DFT results

compound	symmetry	system	functional	remark	result	measured
BiCaKI6	P312	(0001) in-plane biaxial strain of +1.6%	PBEsol	-	volume per atom 45.6 Å^3/atom	-
trigonal Se	P3121	-	r²SCAN+D3(BJ)	doubtful: two programs disagree under rev-vdW-DF2	volume per atom 27.0 Å^3/atom	volume 27.26 Å³/atom (diffraction)
TaRu3RhAl3	Amm2	-	r2SCAN	-	ρ 9.987 g/cm³; mean nearest-neighbour (NN) spacing 2.604 Å; unit-cell edge length a 4.288 Å; unit-cell edge length b 8.541 Å; length of lattice vector c 6.065 Å; average Ta-site bond length (14 nearest neighbors) 2.802 Å	-
AgLaBaS2Se	Cmcm	-	r2SCAN	-	calculated E_gap 2.09 eV	-
In2Rh3Nb	P4/mmm	-	HSE06	-	calculated E_gap 0.00 eV	-
Ag2Sr2SeTeF2	P4mm	-	r2SCAN	-	conduction-band effective mass 0.28 m_e	-
AlGa2In3P6	P3m1	-	r2SCAN	-	ρ 4.190 g/cm³; mean nearest-neighbour (NN) spacing 2.433 Å; unit-cell edge length a 4.005 Å; length of lattice vector c 19.88 Å; average P-site bond length (4 nearest neighbors) 2.465 Å	-
ZnBe4Se5	R3m	-	PBEsol+U	-	conduction-band effective mass 0.36 m_e	-
BaCa	R-3m	-	PBEsol	-	intrinsic resistivity at 300 K 49.2 μΩ cm	-
silver	Fm-3m	uniaxially strained by +1.6% along [111]	SCC-DFTB (tight binding)	-	density of states within about 0.2 eV of the Fermi energy 0.338 states/eV per atom; average Fermi velocity 11.66 10⁵ m/s; strain energy 1.291 meV atom⁻¹; applied uniaxial stress (σ > 0 for tension) 1.468 GPa	-
CaYAgIn	F-43m	-	PBEsol	-	lowest zone-centre optic mode frequency (negative when imaginary) 62.72 cm-1; electron mean free path at 300 K 4.814 nm	-
PtFe2Mn	R-3m	-	r2SCAN	not the ground state	volume per atom 13.7 Å^3/atom	-
tetragonal Ni3Ta	-	(100) in-plane biaxial strain of +2.4%	r2SCAN	-	volume per atom 12.2 Å^3/atom	unstrained Ni3Ta (I4/mmm): volume 12.26 Å³/atom (diffraction)
LuRuIrGa2	I-4m2	-	HSE06	-	density of states within about 0.2 eV of the Fermi energy 0.168 states/eV per atom; Hill-averaged shear modulus G_H 21.84 GPa; isotropic Young's modulus in the Voigt–Reuss–Hill (VRH) scheme 62.27 GPa; c11 239.8 GPa; c12 86.44 GPa; c13 100.9 GPa	-
barium hexafluorostannate	Fm-3m	(001) in-plane biaxial strain of +0.8%	PET-MAD-S 1.6 (machine-learned potential)	-	lowest zone-centre optic mode frequency (negative when imaginary) 28.03 cm-1	-
Rh7Ga	Fm-3m	-	OFR2	-	calculated E_gap 0.00 eV	-